DFT results

| Crystal | Symmetry | System | observed | Method | Remark | Result |
|---|---|---|---|---|---|---|
| InGa2Al3Te6 | - | free-standing 2D crystal | - | r2SCAN | - | mean 2D Young's modulus 59.27 N/m |
| AlGa7As4Sb4 | P3m1 | - | - | LDA | - | formation energy per atom -0.20 eV per atom |
| MnCrAl2O4Cl4 | Fmm2 | free-standing 2D crystal, number of layers: 2 | - | LDA+U | - | largest local magnetic moment (spin contribution) 3.925 Bohr magnetons |
| Cs2RbTaO8 | I-42m | substitutional arsenic impurity at the oxygen site (7-fold site), substitution level 1/16 | - | PBE | - | net spin magnetisation per cell 1 Bohr magnetons; largest local magnetic moment (spin contribution) 0.843 Bohr magnetons |
| PtNiGeSi | P21 | (100) surface, 4.9 Å film | - | PBEsol | - | WF 4.76 eV |
| Ti3CN2(100) surface | C2/m | 13.5 Å slab | - | r2SCAN | - | WF 3.50 eV |
| ordered Rb0.5Na0.5 | Pm-3m | - | - | LDA | doubtful: it includes the strain energy of another functional's geometry | enthalpy of mixing ΔH_mix with respect to pure Im-3m rubidium and Im-3m sodium 23.13 meV atom⁻¹ |
| B2 PdCu | Pm-3m | (110) surface, 8.5 Å film | - | MACE-MPA-0 (machine-learned potential) | - | γ_surf 1.35 J m-2 |
| ordered Mg0.75Zn0.25Te | P-43m | substitutional mercury impurity at the magnesium site, substitution level 1/12 | - | RPBE | - | calculated widest band gap in the vicinity of the Fermi level 1.665 eV; calculated highest occupied to lowest unoccupied eigenvalue gap 1.665 eV |
| NaLaS2 | I41/amd | (110) surface, 8.1 Å film | - | HSE06@PBE | - | calculated energy gap 3.62 eV |
| Zn7Hg2S3Te6 | Cm | - | - | Stillinger-Weber (force field) | - | volume per atom 26.5 Å3/atom |
| AuTeI | P21/c | - | volume 32.36 Å³/atom (diffraction) | PET-OMat-S (machine-learned potential) | - | volume per atom 37.1 Å3/atom |
| rock-salt HfN(001) surface | Fm-3m | 11.3 Å slab | - | WC | - | density of states within about 0.2 eV of the Fermi energy 0.320 states/eV per atom |
| Pt3SeS5 | - | sheet | - | PBEsol | - | calculated energy gap 1.71 eV |
| zinc-blende GaP(110) surface | - | 11.5 Å slab | electron affinity 3.74 eV ((110) face, photoemission ionisation energy less the band gap) | PBEsol | - | E_vac − E_CBM 4.31 eV |
| rock-salt SnAs | Fm-3m | P substituting for As, 1 in 16 | - | PBE | - | ΔE_sub 0.14 eV |
| tetragonal AgInSe2(110) surface | - | 8.6 Å slab | - | PBEsol | - | ionisation energy 5.61 eV |
| BiTeI | P63mc | free-standing 2D crystal, 1L | - | rVV10 | doubtful | ionisation energy 5.66 eV |
| VFeCoGe | F-43m | Cr substituting for V, 1 in 8 | - | PBE | - | density of states within about 0.4 eV of the Fermi energy 0.716 states/eV per atom; net spin magnetisation per cell 16.84 Bohr magnetons; largest local magnetic moment (spin contribution) 1.991 Bohr magnetons |
| Cs3KF4 | Pm-3m | - | - | r2SCAN | - | highest phonon frequency at q = 0 for the cell used in the calculation 167.8 cm-1 |
| SnSi5C6 | Cm | neutral native carbon interstitial, supercell of 24 atoms | - | PW91 | - | calculated widest band gap in the vicinity of the Fermi level 0.418 eV; calculated highest occupied to lowest unoccupied eigenvalue gap 0.000 eV |
| monoclinic HfO2(001) surface | P21/c | 13.1 Å slab | - | r²SCAN+D3(BJ) | - | γ_surf 1.94 J m-2 |
| w-BN | P63mc | (11-20) surface, 10.2 Å film | - | r2SCAN | - | γ_surf 2.39 J m-2 |
| HfMoAs2(010) surface | Imm2 | 3.5 Å slab | - | PET-OMAD-S (machine-learned potential) | - | γ_surf 1.77 J m-2 |